DFT results

Task: estimate the r2SCAN+U+rVV10 result for monoclinic Cl6FeK3Na in #12.
Answer: calculated Eg 3.6 eV

Task: estimate the r²SCAN result for NaMgPO4·H2O in Pmn21.
Answer: calculated Eg 5.5 eV

Task: estimate the HSE06 result for orthorhombic AlNaS2 in #33.
Answer: calculated Eg 4.8 eV

Q: What does r2SCAN+rVV10 give for orthorhombic F6Hg2NaTl in #26?
A: The calculated Eg is 2.1 eV.

Q: What does r2SCAN+U give for monoclinic Ba6Co6O17 in #8?
A: The calculated Eg is 0.5 eV.

Task: estimate the r2SCAN+rVV10 result for BaY2S4 in C2/m.
Answer: calculated Eg 0.5 eV

Q: What does HSE06 give for trigonal Br3CsIn in #164?
A: The calculated Eg is 3.1 eV.

Q: What does HSE06 give for orthorhombic P2SSe2 in #36?
A: The calculated Eg is 1.8 eV.

Task: estimate the HSE06 result for triclinic AuBr3Lu2O2 in #2.
Answer: calculated Eg 3.9 eV

Task: estimate the HSE06 result for trigonal Ag2AuS2Tl in #162.
Answer: calculated Eg 2.0 eV

Q: What does HSE06 give for rhombohedral InNaSSe in #160?
A: The calculated Eg is 2.1 eV.

Task: estimate the G0W0 with spin-orbit coupling result for rhombohedral F7TlW in #146.
Answer: calculated Eg 6.9 eV

Task: estimate the r²SCAN result for orthorhombic B2Cr2Ni in #71 (nonmagnetic calculation).
Answer: calculated Eg 0.0 eV

Q: What does r2SCAN+rVV10 give for orthorhombic Rb2S2Te in #59?
A: The calculated Eg is 1.3 eV.

Task: estimate the HSE06 result for tetragonal BLiO2 in #115.
Answer: calculated Eg 8.3 eV
In the lab, BLiO2 (P21/c) shows an optical gap of 7.56 eV (vacuum-UV transmission cutoff).

Q: What does HSE06 give for cubic ClNaO3?
A: The calculated Eg is 7.5 eV.

Q: What does G0W0 with spin-orbit coupling give for rhombohedral Br6Li2Se in #148?
A: The calculated Eg is 3.8 eV.

Q: What does r²SCAN give for U5N6S4 in I4/mmm?
A: The calculated Eg is 0.0 eV.

Task: estimate the HSE06 result for monoclinic Ag3F2 in #12.
Answer: calculated Eg 2.9 eV

Q: What does GGA-PBE give for tetragonal CaF6Ge2 in #84?
A: The calculated Eg is 4.6 eV.

Task: estimate the r²SCAN result for monoclinic Li2MgNi2O5 in #8.
Answer: calculated Eg 0.0 eV

Q: What does r²SCAN give for trigonal KLuO8S2 in #164?
A: The calculated Eg is 6.1 eV.

Task: estimate the r2SCAN+rVV10 result for triclinic MoRbS2 in #2.
Answer: calculated Eg 0.9 eV

Task: estimate the GGA-PBE result for tetragonal GeTiY in #129.
Answer: calculated Eg 0.0 eV

Task: estimate the GGA-PBE result for cubic Cl6K2Ni in #225.
Answer: calculated Eg 0.6 eV

Task: estimate the HSEsol result for orthorhombic AcKS4Si in #40.
Answer: calculated Eg 4.1 eV

Q: What does HSE06 give for orthorhombic K4PtTe4 in #47?
A: The calculated Eg is 0.0 eV.

Task: estimate the r²SCAN result for CsScHfO4 in I-4.
Answer: calculated Eg 4.5 eV

Task: estimate the HSEsol result for rhombohedral Cl2CsI in #166.
Answer: calculated Eg 3.4 eV

Q: What does r²SCAN give for rhombohedral MgCm2TiO6 in #148?
A: The calculated Eg is 3.4 eV.

Task: estimate the DD-r2SCANH with spin-orbit coupling result for K2PdBrF3 in Amm2.
Answer: calculated Eg 4.3 eV

Q: What does HSE06 give for trigonal HSbSrZn in #156?
A: The calculated Eg is 1.8 eV.